Computed values

* trigonal Ta2NbCN2 in P3m1, #156: PET-OMat-S (machine-learned potential) stiffness matrix element C44 167.6 GPa, Poisson's ratio νH in the Hill approximation 0.245, polycrystalline P-wave velocity 6.813 km/s, polycrystalline shear wave velocity 3.961 km/s, elastic Debye temperature θD 585.0 K
* trigonal NbW4CN4 in P3m1, #156: MACE-MPA-0 (machine-learned potential) stiffness matrix element C44 118.7 GPa, Poisson's ratio νH in the Hill approximation 0.333
* MgSn4Te5 in R-3m: PET-MAD-S 1.6 (machine-learned potential) stiffness matrix element C44 32.29 GPa, Poisson's ratio νH in the Hill approximation 0.268, polycrystalline P-wave velocity 3.355 km/s, polycrystalline shear wave velocity 1.891 km/s, elastic Debye temperature θD 198.6 K
* hexagonal Co7Pd3 in P-6m2, #187: EAM (force field) stiffness matrix element C44 50.84 GPa, Poisson's ratio νH in the Hill approximation 0.353
* tetragonal Ti3Ir2Pt in P4/mmm, #123: SevenNet-l3i5 (machine-learned potential) stiffness matrix element C44 78.14 GPa, Poisson's ratio νH in the Hill approximation 0.381, polycrystalline P-wave velocity 4.774 km/s, polycrystalline shear wave velocity 2.096 km/s, elastic Debye temperature θD 283.2 K
* tetragonal WRhPt in I4mm, #107: PET-OMat-S (machine-learned potential) stiffness matrix element C44 128.8 GPa, Poisson's ratio νH in the Hill approximation 0.288, polycrystalline P-wave velocity 4.814 km/s, polycrystalline shear wave velocity 2.628 km/s, elastic Debye temperature θD 352.3 K
* Y3Zn2Ga in P4/mmm: PET-OMAD-S (machine-learned potential) stiffness matrix element C44 47.71 GPa, Poisson's ratio νH in the Hill approximation 0.276, polycrystalline P-wave velocity 4.211 km/s, polycrystalline shear wave velocity 2.341 km/s, elastic Debye temperature θD 277.7 K
* cubic ScIrBi in F-43m, #216: GGA-PBEsol stiffness matrix element C44 39.04 GPa, Poisson's ratio νH in the Hill approximation 0.340, polycrystalline P-wave velocity 3.974 km/s, polycrystalline shear wave velocity 1.958 km/s, elastic Debye temperature θD 233.9 K
* Nb8RuIr3Co12 in R-3m: SevenNet-l3i5 (machine-learned potential) stiffness matrix element C44 58.16 GPa, highest zone-center phonon frequency of the computed cell 318.6 cm⁻¹, Poisson's ratio νH in the Hill approximation 0.377, polycrystalline P-wave velocity 5.572 km/s, polycrystalline shear wave velocity 2.473 km/s, elastic Debye temperature θD 347.7 K
* rhombohedral Hf3Ti4N7 in R-3m, #166: SevenNet-l3i5 (machine-learned potential) stiffness matrix element C44 151.7 GPa, Poisson's ratio νH in the Hill approximation 0.294
* Zr4Mn in I4/m: MACE-MPA-0 (machine-learned potential) stiffness matrix element C44 17.38 GPa, Poisson's ratio νH in the Hill approximation 0.384, polycrystalline P-wave velocity 4.283 km/s, polycrystalline shear wave velocity 1.860 km/s, elastic Debye temperature θD 228.7 K
* cubic MnSb2 in Pa-3, #205: GGA-PBEsol stiffness matrix element C44 21.74 GPa, maximum atom-resolved spin moment 3.166 Bohr magnetons, Poisson's ratio νH in the Hill approximation 0.331, polycrystalline P-wave velocity 3.805 km/s, polycrystalline shear wave velocity 1.913 km/s, elastic Debye temperature θD 226.0 K [observed: MnSb2 (Pnnm): ordered moment = 2.7 μB (for Mn, 4 K, powder neutron diffraction)]
* Au3Ag3Al2 in P-62m: EAM (force field) stiffness matrix element C44 24.82 GPa, Poisson's ratio νH in the Hill approximation 0.432, polycrystalline P-wave velocity 3.180 km/s, polycrystalline shear wave velocity 1.101 km/s, elastic Debye temperature θD 143.7 K
* tetragonal Zr2AuAg in P4mm, #99: PET-OMAD-S (machine-learned potential) stiffness matrix element C44 76.01 GPa, Poisson's ratio νH in the Hill approximation 0.313, polycrystalline P-wave velocity 4.275 km/s, polycrystalline shear wave velocity 2.230 km/s, elastic Debye temperature θD 276.8 K
* tetragonal Ti2W2CN in I-4m2, #119: PET-OMAD-S (machine-learned potential) stiffness matrix element C44 88.90 GPa, Poisson's ratio νH in the Hill approximation 0.309, polycrystalline P-wave velocity 5.593 km/s, polycrystalline shear wave velocity 2.938 km/s, elastic Debye temperature θD 425.3 K
* Sr2Ti2AsSbOF2 in I4mm: SevenNet-0 (machine-learned potential) stiffness matrix element C44 30.91 GPa, Poisson's ratio νH in the Hill approximation 0.310, polycrystalline P-wave velocity 4.749 km/s, polycrystalline shear wave velocity 2.491 km/s, elastic Debye temperature θD 310.6 K
* Zr4GeC2S in P-6m2: PET-OMAD-S (machine-learned potential) stiffness matrix element C44 115.9 GPa, Poisson's ratio νH in the Hill approximation 0.236, polycrystalline P-wave velocity 6.494 km/s, polycrystalline shear wave velocity 3.818 km/s, elastic Debye temperature θD 504.4 K
* tetragonal Pd7CuAs2 in I4/mmm, #139: PET-OMAD-S (machine-learned potential) stiffness matrix element C44 64.85 GPa, Poisson's ratio νH in the Hill approximation 0.366, polycrystalline P-wave velocity 4.689 km/s, polycrystalline shear wave velocity 2.153 km/s, elastic Debye temperature θD 290.5 K
* YbHBr in P4/nmm: r²SCAN stiffness matrix element C44 13.47 GPa, Poisson's ratio νH in the Hill approximation 0.194, polycrystalline P-wave velocity 2.578 km/s, polycrystalline shear wave velocity 1.588 km/s, elastic Debye temperature θD 193.2 K
* tetragonal Sr2RhAgN in P4/mmm, #123: MACE-MPA-0 (machine-learned potential) stiffness matrix element C44 19.99 GPa, Poisson's ratio νH in the Hill approximation 0.277, polycrystalline P-wave velocity 3.801 km/s, polycrystalline shear wave velocity 2.112 km/s, elastic Debye temperature θD 246.0 K
* trigonal MnFe2Ni in P3m1, #156: MACE-MPA-0 (machine-learned potential) stiffness matrix element C44 55.32 GPa, Poisson's ratio νH in the Hill approximation 0.280, polycrystalline P-wave velocity 5.307 km/s, polycrystalline shear wave velocity 2.935 km/s, elastic Debye temperature θD 437.0 K
* MnNiZn4Cd2 in P4/mmm: PET-OMat-S (machine-learned potential) stiffness matrix element C44 43.25 GPa, highest zone-center phonon frequency of the computed cell 208.8 cm⁻¹, ΔE_mix vs. P4/mmm MnNiZn6 and P4/mmm MnNiCd6 68.95 meV/atom, Poisson's ratio νH in the Hill approximation 0.322, polycrystalline P-wave velocity 3.604 km/s, polycrystalline shear wave velocity 1.848 km/s
* HfZrMoZn in P4mm: MACE-MPA-0 (machine-learned potential) stiffness matrix element C44 54.18 GPa, Poisson's ratio νH in the Hill approximation 0.303, polycrystalline P-wave velocity 4.423 km/s, polycrystalline shear wave velocity 2.352 km/s, elastic Debye temperature θD 294.8 K
* trigonal Cd3ZnS3Te in P3m1, #156: Stillinger-Weber (force field) stiffness matrix element C44 28.70 GPa, Poisson's ratio νH in the Hill approximation 0.295, polycrystalline P-wave velocity 4.714 km/s, polycrystalline shear wave velocity 2.542 km/s, elastic Debye temperature θD 287.6 K
* tetragonal La4Y4Sc in I4/mmm, #139: PET-MAD-S 1.6 (machine-learned potential) stiffness matrix element C44 18.81 GPa, Poisson's ratio νH in the Hill approximation 0.354, polycrystalline P-wave velocity 2.999 km/s, polycrystalline shear wave velocity 1.425 km/s, elastic Debye temperature θD 147.2 K
* KAgC2 in P4/mmm: GGA-PBEsol stiffness matrix element C44 2.37 GPa, Poisson's ratio νH in the Hill approximation 0.289
* trigonal RbK5As2 in P3m1, #156: PET-OMAD-S (machine-learned potential) stiffness matrix element C44 5.00 GPa, Poisson's ratio νH in the Hill approximation 0.292, polycrystalline P-wave velocity 2.948 km/s, polycrystalline shear wave velocity 1.598 km/s, elastic Debye temperature θD 158.9 K
* tetragonal Ge in P43212, #96: GFN1-xTB (tight binding) stiffness matrix element C44 38.29 GPa, Poisson's ratio νH in the Hill approximation 0.233, hardness (Vickers, empirical estimate) 5.773 GPa, polycrystalline P-wave velocity 4.516 km/s, polycrystalline shear wave velocity 2.663 km/s, elastic Debye temperature θD 311.8 K [observed: Ge (3-layer polytype, Fd-3m): Debye temperature = 360 K (calorimetric, fitted where Cm = half of 3R); Ge (Fd-3m): Poisson's ratio = 0.28, microindentation hardness = 7.644 GPa, longitudinal speed of sound = 5400 m/s; Ge (cubic, Fd-3m): transverse speed of sound = 3.2 km/s]
* hexagonal FeCoPt in P-6m2, #187: SevenNet-l3i5 (machine-learned potential) stiffness matrix element C44 54.24 GPa, Poisson's ratio νH in the Hill approximation 0.366, polycrystalline P-wave velocity 5.753 km/s, polycrystalline shear wave velocity 2.646 km/s, elastic Debye temperature θD 380.7 K
* tetragonal ZrVAg in P4/nmm, #129: PET-OMat-S (machine-learned potential) stiffness matrix element C44 26.99 GPa, Poisson's ratio νH in the Hill approximation 0.380, polycrystalline P-wave velocity 4.197 km/s, polycrystalline shear wave velocity 1.848 km/s, elastic Debye temperature θD 236.5 K
* rhombohedral In2Ga2STe3 in R3m, #160: SevenNet-l3i5 (machine-learned potential) stiffness matrix element C44 23.42 GPa, Poisson's ratio νH in the Hill approximation 0.306, polycrystalline P-wave velocity 3.331 km/s, polycrystalline shear wave velocity 1.760 km/s, elastic Debye temperature θD 195.8 K
* trigonal Ca2Ag6Zn in P-3m1, #164: GGA-PBEsol stiffness matrix element C44 17.81 GPa, Poisson's ratio νH in the Hill approximation 0.394, polycrystalline P-wave velocity 3.628 km/s, polycrystalline shear wave velocity 1.518 km/s, elastic Debye temperature θD 188.6 K